Simulation summary

Within revPBE, C substituting for N (site 2 of 3) in Ti5NbN6 (P-3m1) (16.7% C) is found to have a density of electronic states g(E) within roughly 0.4 eV on either side of the Fermi level of 0.398 states/eV per atom.

a (11$\bar{2}$0)-oriented CoNiSi$_{4}$ surface (No. 166) (3.8 Å thick film) was studied in LDA, where its electron work function equals 4.88 eV.

The (010) surface of HfTiNbN3 (Imm2) (4.4 Å film) was studied in PBEsol, where its surface energy σ equals 1.56 J m⁻².

P replacing S (next to 2 Cd and 4 Mg) in ordered Mg$_{0.5}$Cd$_{0.5}$S (No. 123) (1 of 16 replaced) was studied in r²SCAN, where its substitution energy E$_{sub}$ equals 2.92 eV.

Si3GeC4 (Pm-3m) was studied in GFN1-xTB (tight binding), where its calculated E$_{gap}$ equals 0.00 eV.

ordered Mg$_{0.5}$Cd$_{0.5}$Se (No. 122) was studied in PBEsol, where its a-axis length equals 6.001 Å, its c-axis lattice parameter equals 12.06 Å, its crystallographic density D$_{x}$ equals 4.507 g/cc, its average distance from each atom to its closest neighbor equals 2.585 Å and its smallest interatomic separation equals 2.568 Å.

Within HSE06, the (11-20) surface of layered hexagonal AlN (P63/mmc) (8.3 Å film) is found to have a VBM depth below vacuum of 5.49 eV. Experiment gives AlN (P63mc) an ionisation energy of 9.5 eV (air-exposed epitaxial film, unchanged after sputter and anneal, synchrotron ARUPS).

Within LDA, Cd$_{3}$SeS$_{2}$ (No. 44) is found to have an orientationally averaged effective hole mass (harmonic average) of 0.198 m0, a maximum phonon frequency at Γ (simulation cell) of 294.4 cm-1 and a mixing enthalpy with respect to F$\bar{4}$3m CdSe and F$\bar{4}$3m CdS of 2.528 meV/atom.

Within PBEsol, Ta$_{3}$Nb$_{3}$AsP$_{5}$ (No. 8) is found to have a formation enthalpy of -0.99 eV per atom.

The (001) surface of KI (Fm-3m) (18.0 Å film) was studied in LAK, where its EA equals 1.62 eV. When KI (Fm-3m) is measured, the electron affinity is 1.1 eV.

Within PBEsol, m-LaNbO$_{4}$ is found to have a calculated direct band gap of 3.806 eV. Measurements on it find an optical gap of 4.35 eV (from a fit that allows for excitons, at an unstated temperature, by diffuse reflectance, on a powder).

a (311)-oriented face-centered cubic Mg surface (6.8 Å thick film) was studied in WC, where its density of electronic states g(E) within roughly 0.2 eV on either side of the Fermi level equals 0.511 states/eV per atom.

Pb substituting for Sc in ScZnInO4 (R3m) (1 in 4) was studied in PBE, where its a-axis length equals 3.490 Å, its c-axis lattice parameter equals 26.93 Å, its average of the 5 shortest interatomic distances from the doping site equals 2.215 Å and its ΔV$_{atom}$/V$_{atom}$ equals 3.390 %.

Within PBE, MgZrO3 (R3c) is found to have an a-axis length of 5.325 Å, a c-axis lattice parameter of 14.37 Å, a crystallographic density D$_{x}$ of 4.618 g/cc, an average distance from each atom to its closest neighbor of 2.051 Å and a smallest interatomic separation of 2.046 Å.

Within r²SCAN, ordered ZnS$_{0.8}$Te$_{0.2}$ (No. 119) is found to have a volume per atom of 21.2 A^3/atom.

Within HSE03, a (110)-oriented CsRbFCl surface (No. 99) (9.5 Å thick film) is found to have a calculated direct band gap of 5.606 eV.